Co2IrSi (space group #216) by r2SCAN → heat of formation -0.29 eV atom⁻¹
SrRhZnSn2 (space group #129) by r2SCAN → electric field gradient Vzz at Zn -2.75 ×10²¹ V/m², quadrupole asymmetry parameter for zinc 0.00, magnitude of CQ(Zn) 8.10 MHz, highest Zn NQR frequency 2.43 MHz
TiVCo2 (space group P4/mmm) by r2SCAN → mean Ti Bader volume 9.6 Å³, mean V Bader volume 10.6 Å³, mean Co Bader volume 15.3 Å³
Cu2ZnSi (space group #160) by r2SCAN → worst-axis resistivity scaling figure of merit ρ0 × λ 14.0 ×10⁻¹⁶ Ω m²
Mg3NiPd2In3 (space group P-62m) by r2SCAN → 3d-projected local density of states at the Fermi level per eV per nickel atom 0.41, 4d-projected local density of states at the Fermi level per eV per palladium atom 0.12, 5s-projected local density of states at the Fermi level per eV per indium atom 0.088, 5p-projected local density of states at the Fermi level per eV per indium atom 0.45
Rh2PdCu9 (space group P4/mmm) by r2SCAN → small-sphere absorption in water over the 400–700 nm range 17 μm²/μm³, small-sphere absorption in water over the 700–1350 nm range 4.7 μm²/μm³
Y2Zn2Te (space group #187) by r2SCAN → real part of the relative permittivity at 633 nm 0.90, imaginary part of the dielectric function at 633 nm 6.3
Hf3Ni2RhGa3 (space group #189) by r2SCAN → elastic constant C11 273 GPa, elastic constant C12 109 GPa, elastic constant C13 135 GPa, elastic constant C33 200 GPa, elastic constant C44 102 GPa
Ba3Au2Ge2 (space group #71) by r2SCAN → DOS at EF with SOC 0.54 per eV per atom
KTl2PO4 (space group #31) by r2SCAN+rVV10 → effective mass of holes in the c direction 0.46 m₀, a-axis hole effective mass 0.54 m₀, mh* (∥ b) 2.5 m₀
C4H7N5O2 (space group #14) by r2SCAN+rVV10 → volume per atom 8.8 A^3/atom [lab value: volume 9.25 Å³/atom (153 K, diffraction)]
Li4OsO5 (space group #87) by r2SCAN → theoretical direct band gap 0.65 eV, theoretical band gap including spin-orbit coupling 0.45 eV
Li2ScInO4 (space group #10) by r2SCAN → NN Sc–O separation 2.12 Å, NN In–O separation 2.17 Å, NN Li–O separation 2.20 Å
Na2SrPaF8 (space group #119) by r2SCAN → heat of formation -3.80 eV atom⁻¹
Sc3Co3Zn8 (space group Immm) by r2SCAN → worst-axis resistivity scaling figure of merit ρ0 × λ 22.8 ×10⁻¹⁶ Ω m², degree of spin polarization of the current 48 %
ZrMnRh4Zn2 (space group #123) by r2SCAN → logarithmic volume derivative of the magnetic moment 0.51, bulk modulus 187 GPa
CuMn4GaSe8 (space group #216) by HSE06 → theoretical band gap 0.00 eV
YPdSn (space group #189) by r2SCAN → interband imaginary permittivity ε″ at 0.5 eV 16, interband imaginary permittivity ε″ at 0.75 eV 9.2, interband imaginary permittivity ε″ at 1 eV 22, interband imaginary permittivity ε″ at 1.25 eV 37, interband imaginary permittivity ε″ at 1.5 eV 34, interband imaginary permittivity ε″ at 2 eV 15
TaNi2Pt (space group #119) by r2SCAN → interband imaginary permittivity ε″ at 0.5 eV 1.5, interband imaginary permittivity ε″ at 0.75 eV 14, interband imaginary permittivity ε″ at 1 eV 24, interband imaginary permittivity ε″ at 1.25 eV 24, interband imaginary permittivity ε″ at 1.5 eV 26, interband imaginary permittivity ε″ at 2 eV 27
SrGeSeO6 (space group #163) by r2SCAN → electron band mass 0.63 m₀
Y3Sc2Ge3 (space group #193) by r2SCAN → mean Y Bader volume 18.2 Å³, mean Sc Bader volume 12.8 Å³, mean Ge Bader volume 32.9 Å³
Ag5BiO4 (space group P21/c) by r2SCAN shifted to the HSE06 gap → long-wavelength refractive index 2.59, high-frequency dielectric constant 6.71, refractive index at a wavelength of 589 nm 2.87, double refraction at long wavelengths 0.032, optical anisotropy Δn (589 nm) 0.059, photon energy hν at the 1 per micron onset of direct absorption 2.62 eV
C7H8N2O3S (space group P-1) by r2SCAN+rVV10 → effective mass of holes in a direction inclined at 8° to [111] 20 m₀, effective mass of holes in a direction inclined at 13° to [1−10] 27 m₀
Ag2SiTe3 (space group #9) by HSE06 → theoretical direct band gap 1.11 eV, theoretical band gap including spin-orbit coupling 0.93 eV, theoretical smallest same-k valence-to-conduction gap with SOC 0.93 eV